formula & space group & case & theory & remark & top optical phonon [cm⁻¹] & lab value \\
\hline
P & Cmce, no. 64 & +1% biaxial strain in the (010) plane & PBE+D3(BJ) & without LO-TO splitting & 454 & unstrained P (orthorhombic A17 black phosphorus, Cmce): highest zone-centre phonon = 467 cm⁻¹ (Raman) \\
CoCu2In & P4mm & - & PET-OMat-S (machine-learned potential) & without LO-TO splitting & 216 & - \\
AlN & - & - & r2SCAN meta-GGA & without LO-TO splitting & 744 & AlN (F-43m): highest zone-centre phonon = 646 cm⁻¹ (film, infrared spectroscopic ellipsometry) \\
CdPSe3 & - & sheet, +2% biaxial strain in its plane & DFT (PBEsol) & without LO-TO splitting & 463 & - \\
In$_{2}$GaP$_{3}$ & I-4m2, no. 119 & -3% biaxial strain in the (110) plane, other dimensions held & PET-MAD-S 1.6 (machine-learned potential) & without LO-TO splitting & 369 & - \\
ordered W$_{0.5}$Mo$_{0.5}$S$_{2}$ & P-6m2, no. 187 & +1% uniaxial strain along [0001] & rev-vdW-DF2 & without LO-TO splitting & 459 & - \\
WTe$_{2}$ & - & two-dimensional crystal, +1.6% uniaxial strain in its plane, at right angles to a shortest lattice vector & CHGNet 0.3.0 (machine-learned potential) & without LO-TO splitting & 185 & - \\
B1 InP & - & on the lattice of InAs & PET-MAD-S 1.6 (machine-learned potential) & without LO-TO splitting & 58 & unstrained InP (zinc blende (B3), F-43m): highest zone-centre phonon = 306.9 cm⁻¹ (confocal micro-Raman) \\
HfZrMoN$_{3}$ & I4mm, no. 107 & - & MACE-MPA-0 (machine-learned potential) & without LO-TO splitting & 484 & - \\
SbNbS4 & P-6m2 & -1% biaxial strain in the (0001) plane & PBE+D3(BJ) & without LO-TO splitting & 380 & - \\
t-HfO$_{2}$ & - & - & DFT (PBE) & without LO-TO splitting & 652 & HfO2 (P21/c): highest zone-centre phonon = 773 cm⁻¹ (Raman scattering) \\
Al3Ti2 & R-3m & - & DFT (PBE) & without LO-TO splitting & 341 & - \\